Calculated properties

At the r2SCAN+rVV10 level, cubic Rb2LuInF6 (space group Fm-3m) shows a V/N of 20.2 A^3/atom.

According to r2SCAN, LaAl2Si2 (space group P-3m1) has a V/N of 21.8 A^3/atom.

At the r2SCAN level, rhombohedral Lu2Rh3Ge (space group R-3m) shows a V/N of 17.0 A^3/atom.

At the r2SCAN level, SnF2 (space group I4mm) shows a V/N of 18.9 A^3/atom. In experiments on SnF2 (P212121), the volume is 18.11 Å³/atom (diffraction).

According to r2SCAN+rVV10, orthorhombic YBH (space group Cmcm) has a V/N of 12.2 A^3/atom.

At the r2SCAN level, rhombohedral NaBa3S3Br (space group R3m) shows a V/N of 32.4 A^3/atom.

According to PBEsol, orthorhombic lithium borofluoride (space group Pmn21) has a V/N of 10.1 A^3/atom. Experiment gives LiBF4 (P3121) a volume of 12.67 Å³/atom (200 K, diffraction).

According to HSE06, Mg2SiO4 (space group I-42d) has a V/N of 11.2 A^3/atom. In experiments on Mg2SiO4 (Pnma), the volume is 10.37 Å³/atom (diffraction).

According to r2SCAN, orthorhombic TcIr (space group Pmma) has a V/N of 14.1 A^3/atom.

At the r2SCAN+rVV10 level, trigonal MgSn2(BO3)2 (space group P-3) shows a V/N of 13.5 A^3/atom.

At the PBE level, trigonal ZrNbGaC (space group P-3m1) shows a V/N of 15.8 A^3/atom.

At the r2SCAN+rVV10 level, cubic Cs3KI4 (space group Pm-3m) shows a V/N of 53.9 A^3/atom.